## O6SbTi2Tl [Amm2]
mBJ results
conduction-band effective mass: 1.64 mₑ

## ordered ZnGa0.5Al1.5O4 [R-3m], on the lattice of Zn2InAl3O8
PBEsol results
conduction-band effective mass: 0.29 mₑ

## As2MgO8Si [Amm2], -2% uniaxial strain along [010]
mBJ results
conduction-band effective mass: 0.51 mₑ

## ClRb [Pm-3m], -1% biaxial strain in the (110) plane
GLLB-SC results
conduction-band effective mass: 0.41 mₑ
experiment: unstrained ClRb (Fm-3m): electron mass = 1.038 m_e (polaron mass, cyclotron resonance)

## ordered MgSn0.5Si0.5N2 [I-4], +3% biaxial strain in the (100) plane
LDA results
conduction-band effective mass: 0.26 mₑ

## antifluorite K2Se, +3% biaxial strain in the (001) plane
PBEsol+SOC results
conduction-band effective mass: 0.32 mₑ

## GaInO4Zn [R3m], +1% biaxial strain in the (0001) plane
PBEsol results
conduction-band effective mass: 0.19 mₑ
experiment: unstrained GaInO4Zn (R-3m): electron mass = 0.2 m_e (Seebeck coefficient against carrier density)

## K6O7Si2 [P2_1/c], +2.4% uniaxial strain along [010]
r²SCAN results
conduction-band effective mass: 0.48 mₑ

## ordered Sn0.875Ge0.125O [Cm]
LDA results
conduction-band effective mass: 0.30 mₑ

## O8Si3Ti [P-4m2], +2% uniaxial strain along [001]
r²SCAN results
remark: doubtful
conduction-band effective mass: 3.69 mₑ

## CO4Sn [C2/m]
PBEsol results
conduction-band effective mass: 0.51 mₑ

## C5PbSi4 [R3m], -1.2% biaxial strain in the (0001) plane
PBE results
conduction-band effective mass: 0.38 mₑ